Measurements on unstrained Si3N4 (P63/m) find a volume of 10.42 Å³/atom (diffraction). gamma-Si3N4 (Fd-3m) (-2.4% biaxial strain in the (001) plane) was studied in DFT (PBEsol), where its volume equals 8.0 Å³ per atom.